{"formula": "antimony selenide (Sb₂Se₃)", "sg": "P3̄1m, No. 162", "case": "(0001)-oriented surface", "measured": "Sb2Se3 (orthorhombic, Pbnm setting, Pnma): ionisation energy 5.13 eV ((100) face, XPS valence band edge and secondary electron cut-off)", "xc": "r2SCAN", "ionization potential [eV]": 5.0}
{"formula": "Ba₃IrC₃N₃", "sg": "P6₃/m, No. 176", "case": "(101̄0)-oriented surface", "xc": "r2SCAN", "ionization potential [eV]": 2.0}
{"formula": "beta-FeSe", "sg": "P4/nmm", "case": "(001) surface", "xc": "r2SCAN+rVV10", "ionization potential [eV]": 5.0}
{"formula": "VSiO3", "sg": "C2/c", "case": "(22-1) surface", "xc": "r2SCAN", "ionization potential [eV]": 4.2}
{"formula": "layered perovskite strontium pyroniobate", "sg": "Cmc2₁, No. 36", "case": "(010)-oriented surface", "xc": "r2SCAN", "ionization potential [eV]": 6.8}
{"formula": "Ca3AlTi2Si3O14F", "sg": "P-1", "case": "(10-4) surface", "xc": "r2SCAN", "ionization potential [eV]": 6.8}
{"formula": "lithium oxalate (Li₂C₂O₄)", "sg": "P2₁/c, No. 14", "case": "(102̄)-oriented surface", "xc": "r2SCAN", "ionization potential [eV]": 6.8}
{"formula": "PbSr₃I₈", "sg": "P1̄, No. 2", "case": "(21̄1)-oriented surface", "xc": "r2SCAN", "ionization potential [eV]": 6.5}